First-principles data

crystal	symmetry	case	theory	remark	result	lab value
BaHfN2	P4/nmm	-	DFT-HSE06	-	enthalpy of formation -1.40 eV per atom	-
RbPtO6I	P312	-	CAM-B3LYP	-	calculated smallest valence-to-conduction band gap at the same k-point 7.024 eV	-
Tl2Al2SeTe3	P3m1	-	rVV10	-	theoretical density 5.781 g cm⁻³; average nearest-neighbor distance ⟨dNN⟩ 2.731 Å; a-axis length 4.217 Å; c 17.24 Å; Tl-site bond length averaged over the 4 nearest neighbours 2.861 Å	-
ScTlTe2	R-3m	-	DFT-PBEsol	-	Γ-point frequency of the computational cell's topmost phonon branch 234.3 cm⁻¹	-
NaK3TiS4	P-43m	at the lattice parameters of NaAg3TiS4	DFT-PBEsol	without LO-TO splitting	top zone-centre optical mode 472 cm⁻¹	-
HfRuVN3	Imm2	-	DFT-PBEsol	-	enthalpy of formation -0.84 eV per atom	-
Ba2TlSbO6	I4/m	-	DFT-HSE06	-	a-axis length 5.901 Å; c 8.486 Å; theoretical density 7.831 g cm⁻³; average nearest-neighbor distance ⟨dNN⟩ 2.170 Å; minimum first-shell distance around O 1.986 Å; maximum first-shell bond length around oxygen 2.224 Å	-
SrMg3Ge2	Pn-3m	-	DFT (LDA)	doubtful: it includes the strain energy of another functional's geometry	excess enthalpy over a mechanical mixture of Fm-3m Mg2Ge and Fm-3m Sr2Ge 146.3 meV per atom	-
ZnS	P3m1	(11-20) biaxial strain, ε = +1%	r2SCAN+rVV10	-	mean atomic volume 19.6 Å³/atom	unstrained ZnS (10-layer polytype, P63mc): volume = 19.76 Å³/atom (diffraction)
InGa4AsN3Sb	Cm	-	PET-OMAD-S (machine-learned potential)	-	mean atomic volume 16.7 Å³/atom	-
Sr3Ga2O6	I4/mmm	-	DFT-HSE06	-	calculated VBM–CBM gap 2.85 eV	-
Mg3PdZn2	P4/mmm	-	DFT-PBEsol	without LO-TO splitting	top zone-centre optical mode 292 cm⁻¹	-